## FeCl2 (space group C2221)
DFT-PBE results
largest atomic moment: 3.48 μB
magnetisation: 0.00 T
lead of parallel spins over the best other order: -5 meV per magnetic atom
measured: FeCl2 (CdCl2 type, R-3m): ordered moment 4.5 μB (for Fe, extrapolated to 0 K); FeCl2 (phase not stated): saturation magnetisation 0.758 T (single crystal, along c, 1.3 K, field-induced saturation of a metamagnet)

## MnCuAl5 (space group Cmc2_1)
DFT-r2SCAN results
remark: the magnetic order is undecided
largest atomic moment: 1.83 μB
magnetisation: 0.19 T
size of the spin polarisation at Fermi level: 36 %
lead of parallel spins over the best other order: 4 meV per magnetic atom

## AgScS2 (space group R-3m)
DFT-r2SCAN results
density: 4.63 g/cm³
cohesive energy: 4.60 eV/atom

## K2Ag3InTe4 (space group P4_2/nnm)
HSEsol results
calculated least direct gap: 1.33 eV
calculated band gap with spin-orbit coupling: 1.08 eV
density: 5.67 g/cm³
energy above competing phases: 15 meV/atom

## V2O3(OH)2 (space group C2/m)
r²SCAN+rVV10 results
largest atomic moment: 0.78 μB
magnetisation: 0.28 T
lead of parallel spins over the best other order: 2 meV per magnetic atom

## Dion–Jacobson CsLaTa2O7
DFT-r2SCAN results
net magnetic moment: 0.00 μB/atom

## AgCo3CrSe5 (space group R3m)
DFT-r2SCAN results
density: 5.70 g/cm³
cohesive energy: 3.70 eV/atom

## KSc(SO4)2 (space group R3)
DD-r²SCANH results
calculated band gap: 9.52 eV

## ZnGeN2 (space group P-42c)
DFT-HSE06 results
calculated band gap: 2.66 eV
measured: ZnGeN2 (Pna21): band gap 3.4 eV (direct)

## RbPt4Tl (space group Cmmm)
DFT (LDA) results
density: 13.16 g/cm³
states at Fermi level: 0.67 per eV per atom

## PrBi2O4I (space group P4/mmm)
DFT-HSE06 results
remark: 4f levels left out
calculated band gap: 2.09 eV

## Ba2Be3O5 (space group P-42_1m)
DFT-r2SCAN results
volume: 14.7 Å³/atom

## LiMn2AgAs2 (space group P4222)
a study of an altermagnet's splitting in HSE06 (with r²SCAN's k-mesh correction) results
remark: from a coarse k-mesh
mean altermagnetic splitting in HSE06: 0.066 eV

## Ac3NS3 (space group C2/m)
DFT-r2SCAN results
calculated band gap: 2.13 eV

## Mg7NiO8 (space group P4/mmm)
r²SCAN+U results
density: 3.99 g/cm³
energy above competing phases: 1 meV/atom

## Sr2CaMgSi2 (space group P4/nmm)
LAK results
volume: 28.3 Å³/atom

## La2Pd2Pb (space group P4/mbm)
r²SCAN+rVV10 results
bulk modulus: 80 GPa

## Na3YbF6 (space group P2_1/c)
DFT-r2SCAN results
net magnetic moment: 0.10 μB/atom

## In3(PO4)2 (space group I-43d)
DFT-r2SCAN results
volume: 13.4 Å³/atom
measured: volume 13.34 Å³/atom (293 K, diffraction)

## LiCuCoF6 (space group P321)
a learned potential, on a structure that the potential relaxed and DFT didn't results
volume by a learned potential, on a structure that it relaxed and DFT didn't: 10.65 Å³ per atom
formation energy by a learned potential, on a structure that it relaxed and DFT didn't: -2.247 eV per atom
energy above rivals by a learned potential, on a structure that it relaxed and DFT didn't: 23 meV per atom

## Ba2Mn2NiSb4 (space group P4mm)
DFT-r2SCAN results
net magnetic moment: 0.00 μB/atom

## 4H-SiC (space group P63mc)
DFT-HSE06 results
calculated least direct gap: 4.37 eV
measured: SiC (cubic, F-43m): smallest direct gap 6.0 eV (300 K)

## K2Ti5O8N2 (space group C2/m)
r²SCAN+rVV10 results
volume: 12.6 Å³/atom

## PdV2S4 (space group I-4m2)
DFT-r2SCAN results
largest atomic moment: 1.54 μB
magnetisation: 0.00 T
size of the spin polarisation at Fermi level: 0.0 %

## Al2PbAs2S (space group P6_3mc)
DFT-HSE06 results
calculated band gap: 1.46 eV

## Lu3TeS2Br3 (space group P2_1/m), gap: HSE06, wavelength: 589, thickness: 500
r²SCAN+D4 results
calculated Kane energy of the transition across the least direct gap: 0.00 eV

## BaGa2O4 (space group I-4)
DFT-r2SCAN results
density: 4.88 g/cm³
energy above competing phases: 62 meV/atom
cohesive energy: 5.08 eV/atom

## Ti2Ga2Al3Ge (space group C222)
DFT-r2SCAN results
bulk modulus: 118 GPa

## LiTiVO4 (space group P41)
r²SCAN+U results
density: 3.85 g/cm³
energy above competing phases: -7 meV/atom

## LiV5O8 (space group R-3m)
DFT-r2SCAN results
density: 4.47 g/cm³
cohesive energy: 5.98 eV/atom

## Cs2Si2S5 (space group I-42m)
DFT-r2SCAN results
electronic permittivity by r2SCAN: 3.51

## NaBa2AgH6 (space group Fm-3m)
DFT-r2SCAN results
volume: 14.7 Å³/atom